Calculated properties

Calculations on RuWGe2 [Fm-3m] with PET-MAD-S 1.6 (machine-learned potential) yield a ΔE_f of 0.20 eV/atom.

With PBEsol, we obtain for GaFe [R-3m] a lattice parameter a of 12.24 Å and a c-axis lattice parameter of 7.569 Å. In experiments on it, a = 12.437, c = 7.764 Å (powder diffraction refinement).

With PBEsol, we obtain for ZrTiAs2 [P-3m1] a single-crystal elastic constant C33 of 216.8 GPa, a single-crystal elastic constant C44 of 122.5 GPa, a Hill-averaged Poisson ratio of 0.260, a v_L (polycrystal) of 5.896 km/s, an aggregate shear-wave velocity V_S of 3.356 km/s and a Θ_D (elastic) of 421.3 K.

Calculations on the (100) surface of Sn4PSe3 [I4/mmm] (11.6 Å film) with LDA yield a WF of 4.56 eV.

Calculations on double perovskite PtNiLa2O6 with r2SCAN+rVV10 yield a maximum atom-resolved spin moment of 1.619 μB.

Calculations on the (010) surface of Co2Hf3Ge4 [C2/m] (6.0 Å film) with r2SCAN yield a density of states N(E) averaged over approximately E_F ± 0.2 eV of 0.475 states/eV per atom, a degree of spin polarisation around E_F of -6.01 % and a maximum atom-resolved spin moment of 1.539 μB.

Calculations on IrSrSi(001) [P213] (9.7 Å thick layer) with r2SCAN yield a specific surface energy of 1.08 J/m2.

With BEEF-vdW, we obtain for the (010) surface of Hf6CoPd2 [Amm2] (13.7 Å film) a density of states N(E) averaged over approximately E_F ± 0.2 eV of 0.967 states/eV per atom.

With HSE06, we obtain for MgTaPt2 [P4/mmm] a density of states N(E) averaged over approximately E_F ± 0.2 eV of 0.299 states/eV per atom and a mean carrier speed at the Fermi energy of 7.748 10⁵ m/s.

With PBEsol, we obtain for a neutral P vacancy (V(P)) in Ru4ThP12 [Im-3] (pure-element reservoirs, 34-atom supercell) a formation enthalpy of 3.86 eV.

Calculations on W substituting for Si (W(Si)) in davemaoite (CaSiO3) [Pm-3m] (on 1 of 8 sublattice sites) with SCAN+rVV10 (remark: doubtful: the run may have ended in a false, metastable or unconverged electronic or spin state) yield a calculated widest DOS gap near the Fermi level E_F of 2.853 eV and a calculated occupied-unoccupied gap of 0.000 eV.

Calculations on Sc4Sr2SO7 [C2/m] with r2SCAN yield an atomic volume of 13.7 Å3/atom.

With PBEsol, we obtain for a neutral Ca vacancy in CaTi2Ir3 [P4/mmm] (54-atom cell, from the pure elements) (remark: doubtful) a formation enthalpy of 2.11 eV.

With SevenNet-0 (machine-learned potential), we obtain for Si2AsNO [P21] a Voigt–Reuss–Hill shear modulus of 26.82 GPa, a polycrystalline Young's modulus (Hill) of 67.86 GPa, a max. Γ phonon freq. (computed cell) of 742.4 cm-1, a Hill-averaged Poisson ratio of 0.265, a v_L (polycrystal) of 4.969 km/s and an aggregate shear-wave velocity V_S of 2.809 km/s.

Calculations on ordered BaSe0.5Te0.5 [P4/mmm] with HSE06 yield a calculated minimum vertical band gap of 2.491 eV.

With HSE06, we obtain for Sc3Zr5Si [Fmm2] an atomic volume of 22.0 Å3/atom.

Calculations on TaAsO5(100) [P4/n] (16.6 Å thick layer) with OFR2 yield an E_vac − E_VBM of 7.53 eV.

With LDA, we obtain for SrCaPd2P2 [Pmm2] a density of states N(E) averaged over approximately E_F ± 0.4 eV of 0.450 states/eV per atom.

With vdW-DF, we obtain for a neutral Pd antisite on the In site (Pd(In)) in InPd2La2 [P4/mbm] (periodic cell with 30 atoms) a density of states N(E) averaged over approximately E_F ± 0.4 eV of 0.650 states/eV per atom.

Calculations on In2Cu5Ni [P4/mmm] with BEEF-vdW yield a density of states N(E) averaged over approximately E_F ± 0.4 eV of 0.378 states/eV per atom.

With PBEsol, we obtain for Cs3K2AuAs2 [R-3m] (remark: without LO-TO splitting) a top zone-centre optical mode of 189 cm-1.

With PBEsol, we obtain for SnTa(001) [P213] (5.4 Å thick layer) a WF of 4.05 eV.

With PET-OMat-S (machine-learned potential), we obtain for GaCuMn [P-6m2] an atomic volume of 13.5 Å3/atom.

With HSE06, we obtain for P substituting for Si (P(Si)) in Ge5Si [C2/m] (on 1 of 6 sublattice sites) a calculated widest DOS gap near the Fermi level E_F of 0.730 eV and a calculated occupied-unoccupied gap of 0.000 eV.

With HSE06, we obtain for Al2MgO4 spinel a calculated widest DOS gap near the Fermi level E_F of 7.210 eV and a calculated occupied-unoccupied gap of 7.210 eV.

With HSE06, we obtain for AlGaInAs3(11-20) [P3m1] (6.2 Å thick layer) an E_vac − E_VBM of 5.54 eV.

With rVV10, we obtain for a neutral Se vacancy (V(Se)) (2-fold site) in GaInSe3 [C2/m] (pure-element reservoirs, 30-atom supercell) a formation enthalpy of 1.91 eV.

Calculations on a neutral Pt vacancy (site 2 of 2) in Ba2Pt3 [C2/c] (30-atom cell, Ba-rich) with r2SCAN+SOC (remark: doubtful: it includes the strain energy of another functional's geometry) yield a formation enthalpy of 0.42 eV.

Calculations on a neutral Ni antisite on the Ge site (Ni(Ge)) (site 2 of 3) in GaNi3Ca2Ge4 [P-4m2] (pure-element reservoirs, 30-atom supercell) with r2SCAN+rVV10 yield a formation enthalpy of 0.91 eV.

With PBEsol, we obtain for Sc substituting for Li in Li2O [Fm-3m] (1 in 32) (remark: doubtful: the moment doesn't fit the electron count, so bands are partly filled on this k-mesh) a net spin magnetization integrated over the cell of 1.778 μB and a maximum atom-resolved spin moment of 0.315 μB.

Calculations on a neutral Te vacancy (V(Te)) (site 1 of 3) in a sheet of ordered Sb2Se1.5Te1.5 (pure-element reservoirs, 20-atom supercell) with LDA (remark: doubtful: it includes the strain energy of another functional's geometry) yield a formation enthalpy of 1.47 eV.

Calculations on Nb2LiKO6 [R3] with rMGGAC yield a calculated energy gap of 4.60 eV.